compound	symmetry	system	theory	remark	result	lab value
triclinic Ba2Se3S	P1	N_S, dopant: N, 25%	PBEsol	-	M_tot per cell 1 μB; maximum site-projected spin moment 0.474 μB	-
rhombohedral BaLa2RuO6	R-3	neutral H_i, supercell size: 40 atoms	GAM	-	M_tot per cell 7 μB; maximum site-projected spin moment 1.561 μB	-
Mn5Fe3	Cmmm	neutral Fe vacancy (next to 4 Fe and 8 Mn), 32-atom cell	HSE06	doubtful: the result may owe much to the strain of another method's geometry	M_tot per cell 107.3 μB; maximum site-projected spin moment 3.852 μB	-
KNaGe2As2	-	(11-20)-oriented slab, ~8 Å thick, outermost Na replaced by Ag	r²SCAN	doubtful: the cells may differ in a second way, such as a distortion that only some of them made, so their differences needn't come from the stated change	IP 3.5 eV	-
cubic HfS2	Fd-3m	-	HSE12s	-	calculated largest gap near EF 1.447 eV; calculated energy of the lowest unoccupied state relative to the highest occupied state 1.447 eV	HfS2 (P-3m1): band gap = 1.96 eV
hexagonal La3NiInS7	P6_3	Cl_S (site 1 of 3), 1 out of 14	r²SCAN	not the ground state; doubtful: the run may have ended in a false, metastable or unconverged electronic or spin state	substitutional energy 0.3 eV	-
LaPd4In2	I4/mmm	(101) surface, 13.1 Å film	r²SCAN	-	average nearest-neighbor distance 2.765 Å; distance between the top and bottom atomic planes of the slab 11.25 Å; shortest nearest-neighbor distance 2.697 Å	-
B2 PdIn	-	-	LDA	-	electronic DOS in a window of about ±0.4 eV centered on the Fermi energy 0.336 states/eV per atom	-
orthorhombic Cr3C2	Cmcm	In_Cr (site 1 of 2), 1 out of 18	MACE-MPA-0 (machine-learned potential)	-	substitutional energy 4.4 eV	-
InGeTe3	-	2D sheet	HSE06	-	calculated largest gap near EF 1.618 eV; calculated energy of the lowest unoccupied state relative to the highest occupied state 1.618 eV	-
monoclinic Y2Ag2ZrTiS8	C2/m	-	MS0	doubtful: it includes the strain energy of another functional's geometry	enthalpy of formation -1.5 eV/atom	-
orthorhombic V4MoCr3	Pmmm	neutral Vac_V (next to 4 Cr and 4 Mo), supercell size: 32 atoms	r²SCAN	-	electronic DOS in a window of about ±0.4 eV centered on the Fermi energy 0.989 states/eV per atom	-
monoclinic Cu3Zn	C2/m	neutral V_Cu (site 2 of 3), supercell size: 32 atoms	r²SCAN	-	mean radial shift ⟨Δr⟩ of the defect's first neighbours (negative if inward) -0.026 Å; largest displacement of a host atom 0.064 Å	-
orthorhombic Mg5Zr2Ta2	Immm	-	r²SCAN	-	bulk modulus B 67 GPa	-
orthorhombic MoPO4	Cmcm	neutral Mo_i, supercell size: 48 atoms	r²SCAN	not the ground state; doubtful	M_tot per cell 18 μB; maximum site-projected spin moment 1.968 μB	-
tetragonal WMo9	P4/mmm	-	HSE12	doubtful	electronic DOS in a window of about ±0.2 eV centered on the Fermi energy 0.412 states/eV per atom	-
cubic V6AlGe	Pm-3	Pb_Ge, 1 out of 4	PBEsol+DMFT	-	maximum PM-phase persistent d-shell moment 0.442 μB; maximum instantaneous local moment of a d shell 1.947 μB	-
monoclinic Ni7Sn8	P2/m	neutral V_Sn (next to 5 Ni and 1 Sn), supercell of 30 atoms, under nickel-rich conditions	PET-OMat-S (machine-learned potential)	-	formation energy E_f 1.3 eV	-
orthorhombic Fr2MgSe2	Ibam	-	HSE06	-	enthalpy of formation -1.3 eV/atom	-
tetragonal Sc2IrCo	P4/mmm	-	PBEsol	-	electronic DOS in a window of about ±0.4 eV centered on the Fermi energy 0.412 states/eV per atom; spin polarization near the Fermi level 12.18 %; maximum site-projected spin moment 0.356 μB	-
orthorhombic Y2Ge5	Pmmn	(100) surface, 7.8 Å thick film	r²SCAN+rVV10	-	workfunction 3.7 eV	-
orthorhombic Sr3PSb	Pmmn	-	HSE06	-	cell volume per atom 34 Å3/atom	-
trigonal BaV2CoO8	P-3	(10-10) surface, 8.9 Å thick film	r²SCAN	-	electron affinity (EA) 7.0 eV	-
tetragonal Na2RaAs2	I4/mmm	P_As, 1 out of 18	HSE06	doubtful: it includes the strain energy of another functional's geometry	substitutional energy 0.3 eV	-
monoclinic Ba2RuO2Se2	C2/m	As_Se, dopant: As, 12.5%	PBEsol+DMFT	-	maximum PM-phase persistent d-shell moment 1.747 μB; maximum instantaneous local moment of a d shell 2.150 μB	-
orthorhombic TiMnSb	Pnma	(010) surface, 7.6 Å thick film	r²SCAN	doubtful	workfunction 4.1 eV	-
trigonal Sn4Si3Ge	P3m1	-	HSE06	doubtful: it includes the strain energy of another functional's geometry	excess enthalpy over a mechanical mixture of P63/mmc SnGe and P63/mmc SnSi 3.283 meV atom⁻¹	-
rhombohedral InNiF6	R-3	Cd_In, 1 out of 4	vdW-DF2	-	M_tot per cell 3.001 μB; maximum site-projected spin moment 1.046 μB	-
Au2Sb	P63/mmc	(11-20) surface, 10.4 Å film	rev-vdW-DF2	-	calculated energy band gap 0.0 eV	-
orthorhombic CoAsS	Pmn2_1	-	PBEsol	-	cell volume per atom 14 Å3/atom	CoAsS (Pca21): volume = 14.51 Å³/atom (diffraction)
tetragonal TaCoNi	I4mm	-	PBEsol+SOC	-	electronic DOS in a window of about ±0.2 eV centered on the Fermi energy 0.860 states/eV per atom; maximum site-projected spin moment 0.448 μB; max. abs. orbital moment on a single atom 0.021 μB	-
hexagonal MgPt2Ga	P6_3/mmc	-	PET-OMat-S (machine-learned potential)	-	bulk modulus B 126 GPa	-